First-principles data

## LiMgGa$_2$Ge$_2$ in P3m1, +2.25% [0001]/[1-100] shear strain
AM05 results
calculated E$_g$: 0.0 eV

## LaLiH$_2$F$_2$ in R3m
PW91 results
calculated E$_g$: 2.6 eV

## Fe$_2$PI in R-3m
MACE-MPA-0 (machine-learned potential) results
average volume per atom: 17 Å³ per atom

## La3GeN3O2 in Fmm2
MACE-MPA-0 (machine-learned potential) results
remark: without LO-TO splitting
highest optical phonon frequency at Γ: 741 cm-1

## Ni$_3$Co$_3$Al$_2$ in P-6m2, keeping the Ir$_3$Co$_3$Al$_2$ lattice
r2SCAN results
density of states within about 0.2 eV of the Fermi energy: 0.980 states/eV per atom
spin polarisation near the Fermi level: -55.26 %
largest local magnetic moment (spin contribution): 1.758 Bohr magnetons

## ordered W$_{0.375}$Mo$_{0.625}$N in Cm
PBEsol results
minimum first-shell coordination distance d$_{min}$ of W: 2.112 Å
maximum first-shell bond length around tungsten: 2.206 Å

## InBNSb in P3m1
r2SCAN+rVV10 results
density of states within about 0.2 eV of the Fermi energy: 0.268 states/eV per atom

## LaScFe4 in F-43m, +3% uniaxial strain along [001]
PET-OMat-S (machine-learned potential) results
average volume per atom: 16 Å³ per atom

## HfSnS$_2$Se$_2$, two-dimensional (2D) nanosheet
HSEsol results
calculated smallest direct gap: 1.024 eV

## cubic perovskite CsCdF3 in Pm-3m
PBE results
calculated E$_g$: 3.2 eV

## ScY$_6$Li in P-6m2
PBE results
crystal density: 4.017 g/cm³
average nearest-neighbor distance: 3.438 Å
lattice parameter a: 7.075 Å
lattice parameter c: 5.581 Å
average Sc-site bond length (12 nearest neighbors): 3.482 Å

## ordered Ga$_{0.2}$Al$_{0.8}$N in Imm2
PBEsol results
formation energy per atom: -1.3 eV/atom

## Mg$_3$Pb$_5$S$_7$Se in R3m
vdW-DF-cx results
remark: doubtful: it includes the strain energy of another functional's geometry
formation energy per atom: -0.9 eV/atom

## PdAuSn8 in C222
PBEsol results
maximum first-shell bond length around tin: 3.047 Å

## GaC in P6$_3$/mmc
PBE results
density of states within about 0.2 eV of the Fermi energy: 0.396 states/eV per atom

## FeGa$_4$ in Im-3m
rVV10 results
remark: doubtful
density of states within about 0.4 eV of the Fermi energy: 0.784 states/eV per atom

## ordered Hf$_{0.5}$Ti$_{0.5}$O$_2$ in Pmmm, biaxially strained by -2% in the (001) plane
PBEsol results
calculated E$_g$: 2.0 eV
measured: Hf0.5Ti0.5O2 (orthorhombic, Pbcn): optical gap = 3.42 eV (film, annealed, indirect allowed transition, XPS Hf:Ti 0.38:0.62, optical absorption)

## ZrSnS$_3$Se in P3m1, +1.5% uniaxial deformation along [1-100]
PBE+D3(BJ) results
lattice parameter a: 3.718 Å
lattice parameter c: 11.59 Å
crystal density: 4.652 g/cm³
average nearest-neighbor distance: 2.591 Å
minimum first-shell coordination distance d$_{min}$ of S: 2.551 Å
maximum first-shell bond length around sulfur: 2.607 Å

## Ti2Sn3O10 in Cmmm, +4.5% shear strain between [001] and [010]
LDA results
calculated smallest direct gap: 1.369 eV

## ordered Mg$_{0.75}$Zn$_{0.25}$O in Imm2, +2% uniaxial deformation along [100]
PBE results
maximum first-shell bond length around magnesium: 2.146 Å
average transverse strain: -0.782 %

## metacinnabar (mercury(II) sulfide)
PBE results
average volume per atom: 27 Å³ per atom
measured: volume = 25.05 Å³/atom (diffraction)

## lithium manganese(III,IV) oxide in Imma
HSE03 results
remark: not the ground state
largest local magnetic moment (spin contribution): 3.132 Bohr magnetons

## Fe$_2$PtCo in Pmmm
r2SCAN+rVV10 results
density of states within about 0.2 eV of the Fermi energy: 0.804 states/eV per atom
average Fermi velocity: 3.549 10⁵ m/s
spin polarisation near the Fermi level: -67.32 %
largest local magnetic moment (spin contribution): 3.026 Bohr magnetons

## 1T-platinum(IV) selenide, -3% uniaxial deformation along [1-100]
optB88-vdW results
remark: doubtful: it relaxed to a cell whose proportions differ from the given one's by over 8%
density of states within about 0.2 eV of the Fermi energy: 0.152 states/eV per atom
ΔE vs. the undeformed cell: 6.945 meV per atom
tension-positive uniaxial stress: -3.363 GPa